## Nb2Cr2CN (P4mm, No. 99), Zr_Nb defect (next to 4 C and 1 N), 1 of 8 replaced
SevenNet-0 (machine-learned potential) results
substitution energy: -0.1 eV

## Hf3ZrO8 (P1)
MACE-MPA-0 (machine-learned potential) results
cell volume per atom: 11 Å³/atom

## Pd3Pt2NiGe3 (palladium platinum nickel germanide) (Pm, No. 6)
DFT-r2SCAN results
cell volume per atom: 15 Å³/atom

## RuNi2Si6 (P-3m1), (10-10) surface, 13.3 Å film
BLYP results
remark: doubtful: it includes the strain energy of another functional's geometry
E_surf: 0.7 J/m²

## WMoSe4 (P-6m2)
PBE0 results
calculated max. energy gap near EF: 1.938 eV
calculated energy of the lowest unoccupied state relative to the highest occupied state: 1.938 eV
observed: Mo0.5W0.5Se2 (monolayer, P63/mmc): optical gap 1.57 eV (monolayer, 300 K, photoluminescence)

## MoN (P63/mmc), O substituting for N, 6.25% O
DFT-r2SCAN results
average DOS within approximately ±0.4 eV of the Fermi level: 0.423 states/eV per atom

## Zr3Cd intermetallic (Pm-3m, No. 221), (111) surface plane, 7.6 Å thin film
DFT-PBEsol results
E_vac − EF: 4.1 eV

## RuO2 (Pa-3), neutral O vacancy, 24-atom cell
DFT-r2SCAN results
average DOS within approximately ±0.4 eV of the Fermi level: 0.558 states/eV per atom

## Sc3Al intermetallic (P6_3/mmc, No. 194), (0001) surface plane, 9.9 Å thin film
r2SCAN+rVV10 results
remark: doubtful: it includes the strain energy of another functional's geometry
E_surf: 1.5 J/m²

## HfZr3Si3Ge (Pm, No. 6)
SCAN results
remark: doubtful: it includes the strain energy of another functional's geometry
formation energy: -0.9 eV/atom

## Rh2SiGe (Pmc2_1, No. 26), (010) surface plane, 19.3 Å thin film
DFT-r2SCAN results
average DOS within approximately ±0.2 eV of the Fermi level: 0.311 states/eV per atom

## GaAl2 intermetallic (Immm, No. 71), (001) surface plane, 4.3 Å thin film
DFT-r2SCAN results
remark: doubtful: it includes the strain energy of another functional's geometry
E_surf: 1.0 J/m²

## NbAl12 intermetallic (Im-3, No. 204)
DFT-PBEsol results
unit-cell parameter a: 7.618 Å

## Sn2SSe3 (Cm)
PBEsol+D3 results
remark: doubtful: it includes the strain energy of another functional's geometry
formation energy: -0.4 eV/atom

## Al2PAs (R3m, No. 160), (11-20) surface plane, 3.9 Å thin film
MACE-MPA-0 (machine-learned potential) results
E_surf: 0.7 J/m²

## Si3GeO8 (P3m1)
DFT-PBEsol results
cell volume per atom: 18 Å³/atom

## In2Te3 (indium telluride) (Immm, No. 71)
DFT-PBEsol results
average DOS within approximately ±0.4 eV of the Fermi level: 0.523 states/eV per atom

## WMoO6 (tungsten molybdenum oxide) (P4cc, No. 103), Ta_Mo defect, 1 of 4 replaced
DFT-PBEsol results
remark: doubtful: the moment doesn't fit the electron count, so bands are partly filled on this k-mesh
net spin magnetisation per cell: 0.530 μB
maximum atom-resolved spin moment: 0.054 μB

## Tc (Fm-3m), (001) surface, 21.3 Å film
DFT-PBE results
E_vac − EF: 4.5 eV
observed: Tc (P63/mmc): work function 4.58 eV (polycrystal)

## YNbO4 (P21)
r2SCAN+rVV10 results
formation energy: -3.4 eV/atom

## MgZnO2 (magnesium zinc oxide) (P3m1, No. 156), neutral Mg_Zn defect (site 1 of 2), 32-atom simulation cell
HSE06@PBE results
calculated max. energy gap near EF: 3.628 eV
calculated energy of the lowest unoccupied state relative to the highest occupied state: 3.628 eV
observed: MgZnO2 (alloy, P63mc): band gap 4.5 eV (film)

## GeSiO4 (C2221), N substituting for O (site 2 of 2), 1 in 16
DFT-PBE results
net spin magnetisation per cell: 1 μB

## ScAlN2 (scandium aluminum nitride) (C2, No. 5)
PET-OMat-S+D3(BJ) (machine-learned potential) results
formation energy: -1.7 eV/atom

## NbPS (Immm, No. 71), (001) surface plane, 17.8 Å thin film
DFT (LDA) results
calculated band gap: 0.0 eV
observed: bulk NbPS (Immm): band gap 0 eV (a metal, no gap)

## ZrTiN (zirconium titanium nitride) (Pmn2_1, No. 31), neutral Ti_Zr defect, 24-atom simulation cell
DFT-PBE results
average DOS within approximately ±0.4 eV of the Fermi level: 0.560 states/eV per atom

## MoS2 (molybdenum sulfide) (Cm, No. 8)
PBE+D3(BJ) results
cell volume per atom: 17 Å³/atom
observed: MoS2 (R3m): volume 17.61 Å³/atom (diffraction)

## Fe3Si (Pm-3m), (111) surface, 8.3 Å film
DFT-PBE results
E_vac − EF: 4.8 eV

## Bi2InSbTe6 (Cm)
PBE+D3(BJ) results
unit-cell parameter a: 7.494 Å
b-axis length: 4.326 Å
cell length c: 19.99 Å

## Y2Sc4AlInN8 (P-1, No. 2)
DFT (LDA) results
hole effective mass (harmonic mean over directions): 0.465 m_0

## Pt (Fm-3m, No. 225), (110) surface plane, 5.6 Å thin film
MACE-MPA-0 (machine-learned potential) results
E_surf: 2.0 J/m²
observed: Pt (Fm-3m): mean surface energy 2.49 J/m² (by extrapolating the liquid's surface tension to 0 K)

## Sn2GeSiO8 (C2/m, No. 12), neutral V_O defect (next to 1 Ge and 2 Sn), 36-atom supercell, referenced to the pure elements
DFT-PBEsol results
remark: doubtful: it includes the strain energy of another functional's geometry
defect formation energy: 3.1 eV

## spinel CoCr2O4 (Fd-3m, No. 227)
DFT (LDA) results
maximum atom-resolved spin moment: 2.580 μB